DFT results

## SrHgS2 in R-3m
a fit to the RPA's screening (on r²SCAN's bands) results
inverse screening length: 1.16 Å⁻¹

## gamma-TiAl in P4/mmm, (110) surface
r²SCAN+rVV10 results
surface energy γ: 1.9 J m⁻²

## Sm3Cu2Ga3 in Cmcm
r2SCAN results
formation energy from the elements: -0.6 eV/atom

## monoclinic InNbO4
a search for hops corrected in HSE06 (with a learned potential, which alone relaxed some or all structures) results
HSE06 migration barrier of interstitial Cu along the lowest-energy path: 0.416 eV

## Hf8C3N5 in I4/mmm
r2SCAN results
formation energy from the elements: -1.6 eV/atom

## CaAl2O4 in P2_1
r2SCAN results
volume per atom: 13 Å³ per atom
experiment: CaAl2O4 (P21/c): volume = 12.73 Å³/atom (diffraction)

## MgCdSe2 in P-4m2
r2SCAN results
volume per atom: 28 Å³ per atom

## Sr4TiN4 in P-1, (110)-oriented surface
r2SCAN results
surface energy γ: 0.8 J m⁻²

## Ge5Te6 in C2/m, elements: metals
r2SCAN results
minimum anti-site pair energy: 0.96 eV

## Ba3Sn2 in R-3, (10-11)-oriented surface
r²SCAN+rVV10 results
work function: 2.7 eV

## filled skutterudite LaRu4Sb12
r2SCAN results
bulk elastic modulus: 104 GPa
experiment: bulk modulus = 98 GPa (filled skutterudite)

## Nd3MnBi5 in P6_3/mcm
r²SCAN+rVV10 results
particle elongation (Gibbs–Wulff construction): 1.23
flatness of the equilibrium crystal shape: 1
area fraction of the dominant facet family in the Wulff shape: 56 %
area-weighted mean surface energy from the Wulff construction: 0.69 J m⁻²
formation energy of a 5 nm nanoparticle: -0.585 eV/atom
sphericity (Wulff construction): 0.93

## Zn3Al2S6 in R3
the study of doping limits (r²SCAN, against HSE06's band edges) results
n-type doping limit below the conduction band minimum: 1.04 eV
p-type doping limit relative to the valence band maximum: 0.99 eV
larger of the n-type and p-type doping limits: 1.04 eV

## antiperovskite Y3InC, face: (1 1 0)
r2SCAN results
E_surf of the energetically most favourable (110) termination: 1.32 J m⁻²
(110) work function for the energetically most favorable termination: 2.90 eV

## Sc3Ga5O12 in Ia-3d, Sr at the Sc position
the study of a defect (r²SCAN, against HSE06's band edges, with one trapped carrier's self-interaction removed) results
ΔE_f of the defect at midgap under optimal growth conditions for its formation: 0.19 eV
E_form (lowest-energy defect site, midgap E_F, growth conditions favouring the defect): 0.19 eV

## MoMn16Rh15Si16 in Cm
r2SCAN results
modulus of rigidity (G): 72 GPa
modulus of elasticity in tension: 186 GPa

## Hg2SnSiAs4 in I-4
r²SCAN+rVV10 results
particle elongation (Gibbs–Wulff construction): 1.05
flatness of the equilibrium crystal shape: 1
area fraction of the dominant facet family in the Wulff shape: 25 %
area-weighted mean surface energy from the Wulff construction: 0.65 J m⁻²
formation energy of a 5 nm nanoparticle: 0.096 eV/atom
sphericity (Wulff construction): 0.97

## NaBaSn in Imm2
r2SCAN results
density: 4.39 g/cm3
energy relative to the most stable decomposition products: 38 meV atom⁻¹
cohesion energy: 2.66 eV/atom

## olivine LiFePO4
r²SCAN+rVV10 results
modulus of rigidity (G): 52 GPa
modulus of elasticity in tension: 134 GPa

## 2H-YCuO2 in P63/mmc, (10-10) surface
r²SCAN+U+rVV10 results
ionisation energy: 5.2 eV

## Ta in Im-3m, dilute Sc solute
r2SCAN results
heat of solution of scandium on the tantalum sublattice: 0.93 eV
ΔH_sol(Sc on Ta site) at saturation: 0.93 eV
relaxation volume of Sc on the Ta site: 3.7 Å^3

## Na2SnSe3 in Cc
r²SCAN+rVV10 results
density: 3.71 g/cm3
energy relative to the most stable decomposition products: 51 meV atom⁻¹
cohesion energy: 3.20 eV/atom
experiment: Na2SnSe3 (monoclinic): density = 3.92 g/cm³ (experimental density)

## weberite-type Y3TaO7 in C222_1, (011)-oriented surface
r2SCAN results
surface energy γ: 0.9 J m⁻²

## hexagonal Al4SiC4
r2SCAN results
electron effective mass for density of states calculations: 0.77 mₑ
valence-band DOS effective mass: 5.23 mₑ
minimum CB to CB+1 separation ΔE_min around the CBM: 0.10 eV
effective electron mass m_n* in the direction of lowest mass: 0.30 mₑ
largest principal value of the conduction-band effective mass tensor: 0.50 mₑ
absolute CBM offset between spin channels: 0.00 eV